tetragonal YAgZnAl2 in #107 by LDA → average volume per atom 18 Å3/atom
ilmenite-type LiNbO3 in #148 by SevenNet-l3i5 (machine-learned potential) → average volume per atom 12 Å3/atom; vs measured: volume = 11.26 Å³/atom (diffraction)
VFe2 in I4/mmm by r²SCAN (remark: doubtful) → average volume per atom 12 Å3/atom
AuGeTe4 in C2/m, +1.2% biaxial strain in the (010) plane by r²SCAN → average volume per atom 27 Å3/atom
InAlS2 in P-1 by PET-OMat-S+D3(BJ) (machine-learned potential) → average volume per atom 23 Å3/atom
monoclinic K4H2ClBr in #10, at 6 GPa by LDA → average volume per atom 21 Å3/atom
cubic KF in #225, -1.6% biaxial strain in the (111) plane by HSE06 → average volume per atom 19 Å3/atom; vs measured: unstrained KF (Fm-3m): volume = 19.11 Å³/atom (diffraction)
BeCdSeTe in Pmm2 by optPBE-vdW → average volume per atom 26 Å3/atom
orthorhombic GaAl2P3 in #21 by GFN1-xTB (tight binding) → average volume per atom 22 Å3/atom
tetragonal YTiNb2Ge2 in #99 by r²SCAN → average volume per atom 19 Å3/atom
orthorhombic ScZnRhO4 in #74, +1.5% biaxial strain in the (100) plane by r²SCAN → average volume per atom 12 Å3/atom
orthorhombic Cu2Si in #63 by vdW-DF-cx → average volume per atom 12 Å3/atom
orthorhombic SnS in #62, -0.75% uniaxial strain along [010] by HSE06 → average volume per atom 25 Å3/atom; vs measured: unstrained SnS (Pnma): volume = 24.54 Å³/atom (diffraction)
monoclinic BaPAs in #11 by SevenNet-0 (machine-learned potential) → average volume per atom 28 Å3/atom
orthorhombic H5NCl2 in #44 by HSE06+D3 → average volume per atom 14 Å3/atom
4H-ZnS in #186, at 5 GPa by HSE06 (remark: doubtful: the cell may not be fully relaxed) → average volume per atom 19 Å3/atom; vs measured: ZnS (4-layer polytype, P63mc) at ambient pressure: volume = 19.81 Å³/atom (diffraction)